First-principles data

1. MgCd2Sn2Se5 (R3m): HSE06 formation enthalpy -0.66 eV per atom
2. BaAl2Se4 (Cccm): HSE06 calculated band gap 4.05 eV
3. monoclinic Rb4Pd2Se3S (Cm, #8): r2SCAN (remark: doubtful) CBM effective mass 0.68 m_0
4. tetragonal BaWS4 (I4_1/a, #88): r2SCAN calculated band gap 1.77 eV
5. rhombohedral lanthanum yttrium oxide (LaYO3) (R-3, #148): r2SCAN direction-averaged optical dielectric constant 4.057, directionally averaged long-wavelength refractive index 2.014, birefringence (ne − no) -0.045
6. monoclinic YScC (P2/m, #10), uniaxial [010] strain of +2.4%: AM05 mean atomic volume 20.1 Å³ per atom
7. SnGe3Se3Te (Pm), -2.4% biaxial strain in the (001) plane, other dimensions held: r²SCAN+rVV10 (remark: without LO-TO splitting) highest optical phonon frequency at Γ 225 1/cm
8. triclinic calcium pyrotantalate (Ca2Ta2O7) (P-1, #2): r2SCAN mean atomic volume 14.8 Å³ per atom [experiment: Ca2Ta2O7 (Fd-3m): volume = 12.67 Å³/atom (diffraction)]